DFT results

With PBE, we obtain for Cu2LiSbI6 in P4/m, tetragonal (remark: without LO-TO splitting) an ω_max(Γ) of 319 cm^-1.
Calculations on SnGeSi6 in P-42m (+1.5% uniaxial strain along [110]) with PET-OMat-S (machine-learned potential) (remark: without LO-TO splitting) yield an ω_max(Γ) of 460 cm^-1.
Calculations on LiCo2Sn in Fm-3m with r2SCAN (remark: without LO-TO splitting) yield an ω_max(Γ) of 432 cm^-1.
With rSCAN, we obtain for hexagonal diamond silicon in P63/mmc, hexagonal (remark: without LO-TO splitting) an ω_max(Γ) of 514 cm^-1. Measurements on it find a highest zone-centre phonon of 516 cm⁻¹ (4-layer polytype, powder, Raman at room temperature).
Calculations on WRbO3 in Pm-3m, cubic with PBEsol (remark: without LO-TO splitting) yield an ω_max(Γ) of 565 cm^-1.
With PET-OMat-S (machine-learned potential), we obtain for MgHg5S6 in P3m1 (remark: without LO-TO splitting) an ω_max(Γ) of 333 cm^-1.
With EAM (force field), we obtain for Co4PtFe3 in P4/mmm, tetragonal (remark: without LO-TO splitting) an ω_max(Γ) of 328 cm^-1.
With MACE-MPA-0 (machine-learned potential), we obtain for AlBiSc2O6 in R3, rhombohedral (remark: without LO-TO splitting) an ω_max(Γ) of 623 cm^-1.
Calculations on a free-standing 2D crystal of tin(IV) selenide with MACE-MPA-0 (machine-learned potential) (remark: without LO-TO splitting) yield an ω_max(Γ) of 220 cm^-1.
Calculations on ZnCd6S7 in I-4m2, tetragonal with PET-OMat-S+D3(BJ) (machine-learned potential) (remark: without LO-TO splitting) yield an ω_max(Γ) of 297 cm^-1.
Calculations on 3R-molybdenum(IV) sulfide (+1.5% biaxial strain in the (0001) plane) with LDA (remark: without LO-TO splitting) yield an ω_max(Γ) of 463 cm^-1. In experiments on unstrained MoS2 (P63/mmc), the highest zone-centre phonon is 470 cm⁻¹ (300 K, infrared reflectivity).
With PET-OMat-S (machine-learned potential), we obtain for BaLaFe2O6 in R32 (remark: without LO-TO splitting) an ω_max(Γ) of 592 cm^-1.
With PET-OMat-S (machine-learned potential), we obtain for Cu3Co in C2/m, monoclinic (remark: without LO-TO splitting) an ω_max(Γ) of 267 cm^-1.
Calculations on beta′-AlNi2Ti with EAM (force field) (remark: without LO-TO splitting) yield an ω_max(Γ) of 261 cm^-1.
Calculations on a free-standing 2D crystal of platinum(IV) sulfide (on the lattice of PtSe2) with PET-OMAD-S (machine-learned potential) (remark: without LO-TO splitting) yield an ω_max(Γ) of 323 cm^-1.
With SevenNet-l3i5 (machine-learned potential), we obtain for NbZr4N5 in R-3m, rhombohedral (remark: without LO-TO splitting) an ω_max(Γ) of 470 cm^-1.